MACE-MPA-0+D3(BJ) (machine-learned potential) run on cubic K2SeBr6 (space group Fm-3m), +2% axial strain in the [110] direction finished: energy relative to the unstrained structure = 0.688 meV atom⁻¹, σ_uniaxial (tensile > 0) = 0.330 GPa
AM05 run on trigonal CdSn3O4 (space group P3m1) finished: formation energy per atom = -1.1 eV per atom
PET-OMat-S (machine-learned potential) run on rhombohedral CuCoNi2 (space group R-3m) finished: lowest ω_opt(Γ) (< 0 if imaginary) = 97.03 cm⁻¹
DFT (PBE) run on tetragonal Hf2CN (space group P4/mmm), biaxially strained by -2.4% in the (001) plane finished: lowest ω_opt(Γ) (< 0 if imaginary) = 155.0 cm⁻¹
DFT (PBE) run on MgZn3O4 (space group Pmm2), +1.6% uniaxial strain along [100], other dimensions held finished: effective mass of electrons = 0.20 mₑ
MACE-MPA-0 (machine-learned potential) run on orthorhombic Mg3FeSi2O8 (space group Pmc2_1), biaxially strained by -1% in the (001) plane finished: cell volume per atom = 11 A^3/atom
DFT-LDA run on trigonal Al3P2As (space group P3m1) finished: effective mass of electrons = 0.32 mₑ
Tersoff (force field) run on trigonal GeSi2 (space group P3m1) (remark: without LO-TO splitting) finished: top zone-centre optical mode = 513 cm⁻¹
DFT (PBEsol) run on CsI (space group Fm-3m), -3% biaxial strain in the (001) plane finished: cell volume per atom = 53 A^3/atom [observed: unstrained CsI (Pm-3m): volume = 47.62 Å³/atom (diffraction)]
PET-OMat-S (machine-learned potential) run on delta3-MoN, biaxially strained by +2% in the (0001) plane finished: energy relative to the unstrained structure = 12.71 meV atom⁻¹, average in-plane normal stress (+ tensile, − compressive) = 9.685 GPa
DFT-LDA run on hexagonal MnTe (space group P6_3/mmc), under 6 GPa finished: mean Fermi velocity ⟨v_F⟩ = 3.116 10⁵ m/s, maximum site-projected spin moment = 3.770 Bohr magnetons [observed: MnTe (NiAs type, P63/mmc) at ambient pressure: ordered moment = 5 μB (for Mn)]
rev-vdW-DF2 run on monoclinic SnPbCl4 (space group P2/m) finished: cell volume per atom = 30 A^3/atom
DFT (PBE) run on delta′-NbN (space group P6_3/mmc), input structure in space group P63/mmc finished: formation energy per atom = -1.1 eV per atom [observed: NbN (hexagonal): formation enthalpy = -55.9 kcal/mol (298 K)]
GW (G₀W₀@LDA) run on rhombohedral SrTiO3 (space group R3m) finished: calculated direct band gap = 3.888 eV [observed: SrTiO3 (cubic perovskite, Pm-3m): smallest direct gap = 3.75 eV (Γ-Γ)]
DFT (PBEsol) run on rhombohedral ordered In1.5Al0.5O3 (space group R3) finished: Debye temperature from elastic constants = 495.7 K
r2SCAN meta-GGA run on orthorhombic Al3B5N8 (space group Pmm2) (remark: doubtful: it includes the strain energy of another functional's geometry) finished: formation energy per atom = -1.0 eV per atom
PET-OMat-S (machine-learned potential) run on rhombohedral Ca2BVO6 (space group R3) (remark: without LO-TO splitting) finished: top zone-centre optical mode = 1081 cm⁻¹
DFT (PBEsol) run on orthorhombic BaSnZr2O6 (space group Pmm2), biaxially strained by +1% in the (001) plane finished: effective mass of electrons = 0.83 mₑ
PET-OMat-S (machine-learned potential) run on trigonal TaNbMo2C2 (space group P3m1), P3m1 chemical order, 30% hetero-pairs finished: formation energy per atom = -0.4 eV per atom
DFT (PBEsol) run on tetragonal FeNi (space group P4/mmm), cell parameters taken from FePt finished: DOS within ~0.2 eV of E_F = 0.881 states/eV per atom, mean Fermi velocity ⟨v_F⟩ = 3.697 10⁵ m/s, spin polarization around the Fermi energy = -57.93 %, maximum site-projected spin moment = 2.868 Bohr magnetons [observed: unstrained FeNi (alloy, Fm-3m): ordered moment = 2.6 μB (for Fe, neutron diffuse scattering)]
PET-OMAD-S (machine-learned potential) run on monoclinic Hf5Pt3Si8 (space group Pm) finished: cell volume per atom = 16 A^3/atom
HSE06@PBE run on orthorhombic ordered GaP0.25As0.75 (space group Amm2), +2.4% axial strain in the [100] direction finished: calculated energy gap = 1.0 eV [observed: GaP0.25As0.75 (alloy, F-43m): band gap = 1.72 eV (film, photoluminescence)]
DFT (PBE) run on orthorhombic ordered Sn0.75Ge0.25O2 (space group Cmmm), -2% axial strain in the [001] direction finished: a = 6.749 Å, b lattice parameter = 6.765 Å, lattice parameter c = 6.194 Å, mass per unit volume = 6.539 g cm⁻³, mean NN distance = 1.988 Å, shortest bond length from Sn to its first coordination sphere = 2.054 Å
DFT (PBE) run on cubic Ge2SnZrO6 (space group Fm-3m) finished: formation energy per atom = -1.5 eV per atom
DFT (PBEsol) run on hexagonal InAlO3 (space group P6_3/mmc) finished: formation energy per atom = -2.4 eV per atom
GFN1-xTB (tight binding) run on rhombohedral ordered In0.4Ga0.6P (space group R3m), -2.25% equibiaxial strain in (0001), other strain components zero finished: energy relative to the unstrained structure = 13.20 meV atom⁻¹, average in-plane normal stress (+ tensile, − compressive) = -4.186 GPa
DFT (PBE) run on monoclinic CdHfO3 (space group Cm) (remark: doubtful: the result may have an error that comes from the set-up or the analysis) finished: average Hf-site bond length (first coordination sphere) = 2.117 Å
BLYP run on trigonal ordered In0.5Al0.5Sb (space group P3m1) finished: formation energy per atom = -0.3 eV per atom
SevenNet-l3i5 (machine-learned potential) run on monoclinic MgHfTa2O8 (space group C2), +1% axial strain in the [001] direction finished: cell volume per atom = 11 A^3/atom
r2SCANh run on rhombohedral TiSi4C5 (space group R3m) finished: calculated direct band gap = 2.377 eV
DFT (PBEsol) run on fluorite-type Al2Pt (space group Fm-3m) finished: bulk modulus = 138 GPa
PET-OMat-S (machine-learned potential) run on monoclinic MgCd5S3Te3 (space group Pm), biaxially strained by +3.6% in the (001) plane finished: cell volume per atom = 32 A^3/atom